First-principles data

DFT (PBEsol) gives La2CuAl3 (space group Cm) (remark: without LO-TO splitting) a highest zone-center phonon of 311 cm⁻¹.

PET-OMat-S (machine-learned potential) predicts that orthorhombic TaAg$_2$ (space group No. 63) has a lowest optical phonon at the zone centre (negative if imaginary) of 58.62 cm⁻¹.

DFT (r2SCAN) predicts that tetragonal NaBVO$_4$ (space group No. 82) has a volume of 12.1 Å³ per atom.

vdW-DF3-opt2 gives VNb2W3 (space group P4/mmm) a density of states within about 0.2 eV of the Fermi level of 0.710 states/eV per atom.

PET-MAD-S 1.6 (machine-learned potential) gives tetragonal Pb$_2$ZnSeTe$_2$ (space group No. 119) a lowest optical phonon at the zone centre (negative if imaginary) of -35.36 cm⁻¹.

HISS predicts that orthorhombic silicon(IV) oxide (SiO$_2$) (space group No. 72) (remark: without LO-TO splitting) has a highest zone-center phonon of 1248 cm⁻¹. Measurements on SiO2 (rutile (stishovite), P42/mnm) find a highest zone-centre phonon of 967 cm⁻¹ (Raman scattering).

DFT (PBEsol) predicts that tetragonal Sn$_8$CSi (space group No. 82) has an elastic constant C44 of 38.24 GPa, a Poisson's ratio (Hill average) of 0.269, a longitudinal speed of sound in a polycrystal of 4.027 km/s, a transverse speed of sound in a polycrystal of 2.265 km/s and an elastic Debye temperature of 245.7 K.

DFT (PBEsol) gives trigonal SrCa$_2$As$_2$ (space group No. 164) (biaxially strained by -2.4% in the (0001) plane) a static dielectric constant of 14.0.

r2SCAN+D3(BJ) gives ferroelectric lithium metatantalate (biaxially strained by +1.6% in the (10$\bar{1}$0) plane) a calculated band gap of 4.24 eV. When unstrained LiTaO3 (R3c) is measured, the band gap is 4.53 eV (powder, diffuse reflectance).

PET-OMAD-S (machine-learned potential) predicts that orthorhombic GaAlNP (space group No. 17) has a volume of 15.1 Å³ per atom.

evGW0@r2SCAN gives orthorhombic GaAl$_2$N$_3$ (space group No. 71) (biaxially strained by -0.75% in the (010) plane) a calculated band gap of 4.56 eV. As measured, GaAl2N3 (alloy, P63mc) has a band gap of 4.87 eV (film, optical transmittance and reflectance).

r2SCAN-L gives monoclinic tungsten monocarbide (WC) (space group No. 11) a volume of 11.5 Å³ per atom. In experiments on WC (P-6m2), the volume is 10.32 Å³/atom (diffraction).

r2SCAN+rVV10 predicts that monoclinic CoPb$_2$I$_6$ (space group No. 12) has a mean distance from the Co site to its 6 nearest neighbours of 2.861 Å.

DFT (r2SCAN) gives RbSrBi (space group P4/nmm) a formation energy of -0.87 eV per atom.

DFT (PBEsol) predicts that SrCaAgP (space group F-43m) has a bulk modulus of 48 GPa.

LAK gives triclinic CuAgIn$_2$S$_2$Se$_2$ (space group No. 1) (remark: doubtful: it includes the strain energy of another functional's geometry) a formation energy of -0.67 eV per atom.

PET-OMat-S+D3(BJ) (machine-learned potential) gives Ba3PtO4 (space group I4/mmm) (+1% biaxial strain in the (001) plane) a lowest optical phonon at the zone centre (negative if imaginary) of 47.72 cm⁻¹.

RPA@r2SCAN gives hexagonal Ni$_3$In$_2$Ge (space group No. 191) a formation energy of -0.15 eV per atom.

DFT (r2SCAN) gives tetragonal Hg$_2$AgInSe$_4$ (space group No. 121) a calculated band gap of 0.00 eV.

SOGGA predicts that triclinic RbCdBiBr$_3$Cl$_3$ (space group No. 1) has a formation energy of -1.21 eV per atom.

DFT (r2SCAN) predicts that LiHg2TlTe2Se2 (space group C2) has a mean distance from the Te site to its 4 nearest neighbours of 2.824 Å.

hybrid DFT (HSE06) predicts that orthorhombic LaInGaAl$_2$ (space group No. 63) has a calculated band gap of 0.00 eV.

DFT (r2SCAN) gives trigonal ScSnIO$_6$ (space group No. 149) (biaxially strained by +1.2% in the (0001) plane) a calculated smallest direct gap of 1.548 eV.

DFT (PBEsol) gives K2CdZrO4 (space group I-4) a calculated smallest direct gap of 3.065 eV.

DFT (PBEsol) predicts that tetragonal Zr$_2$N$_2$O (space group No. 139) (biaxially strained by +0.8% in the (001) plane) has a calculated smallest direct gap of 1.795 eV.

PET-MAD-S 1.6 (machine-learned potential) gives tetragonal Na$_2$InGaSe$_4$ (space group No. 121) a bulk modulus of 34 GPa.

DFT (PBEsol) predicts that orthorhombic RbKH$_2$I$_4$ (space group No. 23) has a transverse speed of sound in a polycrystal of 1.183 km/s and an elastic Debye temperature of 119.7 K.

DFT (PBEsol) predicts that trigonal LiNaHgF$_6$ (space group No. 149) has a volume of 12.9 Å³ per atom.

DFT (PBEsol) gives tetragonal Ti$_4$Ru$_4$C$_3$N (space group No. 107) an elastic constant C33 of 520.7 GPa, an elastic constant C44 of 164.7 GPa, a Poisson's ratio (Hill average) of 0.245, a longitudinal speed of sound in a polycrystal of 7.954 km/s, a transverse speed of sound in a polycrystal of 4.622 km/s and an elastic Debye temperature of 683.2 K.

DFT (LDA) predicts that orthorhombic TiCuAl$_4$ (space group No. 38) has a density of states within about 0.2 eV of the Fermi level of 0.332 states/eV per atom.

DFT (LDA) predicts that CGa2Mn2Y (space group P4/mmm, No. 123) (-1% uniaxial deformation along [100]) has a magnetic moment of 0.27 μB per atom.

r2SCAN+D4 gives CsCl2 (space group I4/mmm) a calculated band gap of 2.63 eV.